Simulation summary

## Cu2CdSnTe2S2 (space group Fmm2, orthorhombic)
HSE06 results
calculated least direct gap: 0.56 eV

## Cu2BeGeTe4 (space group I-4, tetragonal)
HSE06 results
calculated least direct gap: 0.99 eV
calculated band gap with spin-orbit coupling: 0.45 eV

## Zn2GaO2N (space group P63mc, hexagonal)
HSE06 results
calculated least direct gap: 2.48 eV
calculated band gap with spin-orbit coupling: 2.47 eV

## magnesium mercury zinc sulfide (MgHgZn2S4) (space group I-42m, tetragonal)
HSE06 results
calculated least direct gap: 2.72 eV

## potassium titanium oxide (K2Ti3O7) (space group P21/m, monoclinic)
r²SCAN results
calculated least direct gap: 3.54 eV

## Ag2CdSiS4 (space group Pmn21)
r2SCANh results
calculated least direct gap: 2.18 eV
calculated band gap with spin-orbit coupling: 2.17 eV
density: 4.52 g/cm³
energy above competing phases: -14 meV/atom
measured: band gap 2.56 eV (powder, diffuse reflectance)

## zinc telluride (ZnTe)
HSE06 results
calculated least direct gap: 2.24 eV
measured: band gap 2.26 eV

## Pb3Sb2Te2S4 (space group R-3m, rhombohedral)
HSE06 results
calculated least direct gap: 0.61 eV